We ran r2SCAN meta-GGA on CaRh2O4 (Pnma) (remark: without LO-TO splitting) and found that its highest zone-center phonon frequency is 662 cm-1.
When NiRhTeO6 (P42nm) is calculated with PBEsol+U (remark: without LO-TO splitting), the highest zone-center phonon frequency is 729 cm-1.
When corundum-type Mg4Ta2O9 (P-3c1) is calculated with r2SCAN meta-GGA (remark: without LO-TO splitting), the highest zone-center phonon frequency is 818 cm-1. In experiments on it, the highest zone-centre phonon is 823 cm⁻¹ (powder, 84 K, Raman scattering).
We ran r²SCANh on Ba2SrMoO6 (P2_1/c) (remark: without LO-TO splitting) and found that its highest zone-center phonon frequency is 799 cm-1.
When Na3AgSn2O6 (C2/m) is calculated with r²SCANh (remark: without LO-TO splitting), the highest zone-center phonon frequency is 579 cm-1.
We ran r2SCAN meta-GGA on chalcopyrite CuGaTe2 (remark: without LO-TO splitting) and found that its highest zone-center phonon frequency is 205 cm-1.
When La4Ga6O15 (Ima2) is calculated with r2SCAN meta-GGA (remark: without LO-TO splitting), the highest zone-center phonon frequency is 756 cm-1.
We ran r2SCAN meta-GGA on AgCdAlTe3 (I-42d) (remark: without LO-TO splitting) and found that its highest zone-center phonon frequency is 318 cm-1.
We ran r2SCAN meta-GGA on BaPbSi2O6 (P2_1) (remark: without LO-TO splitting) and found that its highest zone-center phonon frequency is 1058 cm-1.
When TaNb2O6 (P2_1/c) is calculated with HSE06 hybrid DFT (remark: without LO-TO splitting), the highest zone-center phonon frequency is 832 cm-1.
We ran r²SCAN0 on ν-DyBO3 (P-1) (remark: without LO-TO splitting) and found that its highest zone-center phonon frequency is 1409 cm-1.
We ran r²SCAN+rVV10 on NaYP4O12 (C2/c) (remark: without LO-TO splitting) and found that its highest zone-center phonon frequency is 1356 cm-1.
When chalcopyrite AgGaSe2 (I-42d) is calculated with r²SCANh (remark: without LO-TO splitting), the highest zone-center phonon frequency is 245 cm-1. When it is measured, the highest zone-centre phonon is 252.1 cm⁻¹ (polarised infrared spectroscopy).
We ran r²SCAN0 on Li2GeF6 (P4_2/mnm) (remark: without LO-TO splitting) and found that its highest zone-center phonon frequency is 703 cm-1.
We ran HSE06 hybrid DFT on AlGeO3 (P-31m) (remark: without LO-TO splitting) and found that its highest zone-center phonon frequency is 833 cm-1.
When Li4Ta3NbO12 (R3) is calculated with r²SCANh (remark: without LO-TO splitting), the highest zone-center phonon frequency is 927 cm-1.
When MnAsO4 (P2_1/c) is calculated with r²SCAN+U (remark: without LO-TO splitting), the highest zone-center phonon frequency is 913 cm-1.
We ran HSE06 hybrid DFT on wolframite-type MgWO4 (P2/c) (remark: without LO-TO splitting) and found that its highest zone-center phonon frequency is 941 cm-1. In the lab, it shows a highest zone-centre phonon of 917 cm⁻¹ (Raman spectroscopy).
We ran r²SCAN+rVV10 on Mg4Te3Se (P-4m2) (remark: without LO-TO splitting) and found that its highest zone-center phonon frequency is 299 cm-1.
We ran r²SCAN+U on Y2CrO6 (I-42m) (remark: without LO-TO splitting) and found that its highest zone-center phonon frequency is 980 cm-1.
We ran r²SCANh on K3B5O8(OH)2 (Fdd2) (remark: without LO-TO splitting) and found that its highest zone-center phonon frequency is 2116 cm-1.
When PbPr2Se4 (I-42d) is calculated with HSE06 hybrid DFT (remark: without LO-TO splitting), the highest zone-center phonon frequency is 174 cm-1.
When Ca3Ga4O9 (Cmm2) is calculated with r²SCAN+rVV10 (remark: without LO-TO splitting), the highest zone-center phonon frequency is 790 cm-1.
We ran PBE0 on BiAl(BO3)2 (R-3) (remark: without LO-TO splitting) and found that its highest zone-center phonon frequency is 1281 cm-1.